Computed values

Pt$_{5}$Fe in Cmmm, orthorhombic by PBEsol => volume 14.6 Å³ per atom
ZrICl in P1, triclinic, Cm order by rVV10 => volume 28.9 Å³ per atom
Pb$_{5}$SSe$_{2}$Te$_{2}$ in R$\bar{3}$m, rhombohedral, R-3m order with 43% unlike pairs by MACE-MPA-0 (machine-learned potential) => volume 31.6 Å³ per atom
Ba3Ta2CrO9 in P-3m1, -1% uniaxial strain along [0001] by r2SCAN+rVV10 => volume 13.1 Å³ per atom
chalcopyrite-type CuPN$_{2}$, +1.6% biaxial strain in the (100) plane by HSE06 => volume 9.7 Å³ per atom
Cu$_{2}$Ni$_{5}$Cr in I4/mmm, tetragonal by BEEF-vdW (remark: doubtful) => volume 11.4 Å³ per atom
Ti$_{2}$S$_{3}$ in R$\bar{3}$, rhombohedral, +3% uniaxial strain along [11-20] by GFN1-xTB (tight binding) => volume 18.1 Å³ per atom
ordered Ga$_{0.2}$Al$_{0.8}$N in I$\bar{4}$, tetragonal, +2% uniaxial strain along [110] by PBEsol+D3(BJ) => volume 10.6 Å³ per atom
CuGe$_{2}$P$_{3}$ in Cc, monoclinic, at 1 GPa by PBEsol => volume 18.9 Å³ per atom
ordered Sn$_{1.5}$Si$_{1.5}$Pb in P3m1, trigonal, at 2 GPa by r2SCAN => volume 29.4 Å³ per atom
C$_{6}$H$_{4}$FNO in P2$_{1}$, monoclinic by r2SCAN+D3(BJ) => volume 10.0 Å³ per atom
TaV5Rh2 in P-4m2, +2% biaxial strain in the (001) plane by SCAN => volume 14.2 Å³ per atom
TiCo2CuAlGa in Pmm2, Pmm2 atomic arrangement with 0% mixed pairs by PET-OMat-S (machine-learned potential) => volume 12.8 Å³ per atom
Zn$_{2}$KCsP$_{2}$ in P$\bar{3}$m1, trigonal by HSE06 => volume 26.7 Å³ per atom
SnIn$_{2}$Te in Pmn2$_{1}$, orthorhombic by PET-OMAD-S (machine-learned potential) => volume 35.7 Å³ per atom
NbTiC in P$\bar{3}$m1, trigonal, P-3m1 order with 25% unlike pairs by SOGGA11 => volume 13.9 Å³ per atom
Zn$_{2}$Be$_{2}$STe$_{3}$ in R3m, rhombohedral by PET-OMat-S (machine-learned potential) => volume 23.7 Å³ per atom
ecandrewsite (TiZnO$_{3}$), -1% uniaxial strain along [0001] by PBEsol => volume 10.2 Å³ per atom
Ni$_{3}$Pt$_{3}$FeMn in C2/m, monoclinic by r2SCAN => volume 13.1 Å³ per atom
C$_{4}$H$_{5}$BrAtN$_{3}$ in P$\bar{1}$, triclinic by rVV10 => volume 14.2 Å³ per atom
C18H4Cl4N4S4 in P-1, at 2 GPa by rVV10 => volume 12.2 Å³ per atom [observed: C18H4Cl4N4S4 (P-1) at ambient pressure: volume = 13.47 Å³/atom (93 K, diffraction)]
InAg$_{2}$Au$_{2}$ in C2/c, monoclinic by PET-OMat-S (machine-learned potential) => volume 18.7 Å³ per atom
AlPd$_{7}$ in I4/mmm, tetragonal, +0.8% biaxial strain in the (001) plane by GFN1-xTB (tight binding) => volume 15.4 Å³ per atom
Si in C2/m, monoclinic, +3.6% biaxial strain in the (010) plane by r2SCAN => volume 22.2 Å³ per atom [observed: unstrained Si (Fd-3m): volume = 20.02 Å³/atom (diffraction)]
MgZn5S4Se2 in P3m1, at 1 GPa by PET-OMat-S (machine-learned potential) => volume 21.5 Å³ per atom
Zn$_{3}$Pd$_{2}$Ce in P6/mmm, hexagonal by PBEsol => volume 17.0 Å³ per atom
La2Cu2O5 in P42/m by HSE06 => volume 13.5 Å³ per atom [observed: La2Cu2O5 (Pbam): volume = 12.53 Å³/atom (diffraction)]
K4NiPdTe4 in C2/m by r2SCAN => volume 32.1 Å³ per atom
CuTa in R$\bar{3}$m, rhombohedral by BLYP => volume 16.3 Å³ per atom
ZnFe$_{3}$ in Immm, orthorhombic by optPBE-vdW => volume 12.2 Å³ per atom
Hg$_{3}$MgSTe$_{3}$ in R3m, rhombohedral by SevenNet-0 (machine-learned potential) => volume 33.9 Å³ per atom
AlSnMg$_{6}$ in P4/mmm, tetragonal by SevenNet-l3i5 (machine-learned potential) => volume 21.9 Å³ per atom